Simulation summary

Zn4Ta2O9 (C2/c), (100) surface by r2SCAN => γ_surf 0.73 J/m²
indium gallium aluminum nitride InGaAl2N4 (I-4, no. 82) by HSE06 => net magnetization 0.00 μB per atom
silver iron selenide AgFeSe2 (Pna2_1, no. 33) by HSE06 => calculated smallest direct gap 1.61 eV, calculated Eg (with SOC) 1.55 eV [lab value: AgFeSe2 (phase not stated): band gap 0.3 eV]
beta-GeSe2 (P2_1/c, no. 14) by r2SCAN+rVV10 => elastic shear modulus 10 GPa, Young's modulus E 24 GPa [lab value: GeSe2 (amorphous): shear modulus 11 GPa, Young's modulus 27.5 GPa]
rubidium scandium telluride RbScTe2 (P-3m1, no. 164) by r2SCAN+rVV10 => ρ 4.73 g/cm^3, formation energy ΔEcp relative to the most competing phases 15 meV atom⁻¹, atomisation energy per atom 3.97 eV per atom
As2S3 (P6_3cm, no. 185) by r2SCAN+rVV10 => calculated band gap 1.86 eV [lab value: As2S3 (amorphous, glass): optical gap 2.39 eV (approximate)]
sodium tin phosphide NaSnP (P6_3mc, no. 186) by the RPA on parting layers (on PBEsol's orbitals, with r2SCAN's spacing and relaxation) => RPA interlayer binding energy 63.2 meV Å⁻²
Cu7MgMo3O16(SO4) (Pm, no. 6) by HSE06 => E_form -1.39 eV per atom
barium yttrium copper telluride BaYCuTe3 (Cmcm, no. 63), neutral Te vacancy by r2SCAN+rVV10 => ΔM_tot per vacancy 0.00 μ_B
titanium tantalum gold nitride TiTaAuN (P6_3mc, no. 186) by r2SCAN => elastic shear modulus 77 GPa, Young's modulus E 207 GPa
(110) Mg23Cd7AuGaO32 surface (Cm, no. 8) by r2SCAN => γ_surf 1.20 J/m²
zinc beryllium sulfide Zn4BeS5 (I-4m2, no. 119), (118) face by r2SCAN => γ_surf 0.70 J/m²
L21 Au2MnAl by r2SCAN => net magnetization 1.03 μB per atom [lab value: saturation moment per atom 1.05 μB (L2_1)]
IrTe2 (Pa-3), (201) surface by r2SCAN+rVV10 => electron work function 4.75 eV [lab value: IrTe2 (P-3m1): work function 5.3 eV (single crystal, (001) face, 298 K, photoemission secondary-electron edge)]
(10-10) intermetallic Y2Pt4GaPb surface (P-3m1, no. 164) by PBEsol => electron work function 3.85 eV
PoO2 (Fm-3m, no. 225) by HSE06 with spin-orbit coupling where it matters, at 300 K => HSE06 hole DOS mass 2.63 m_e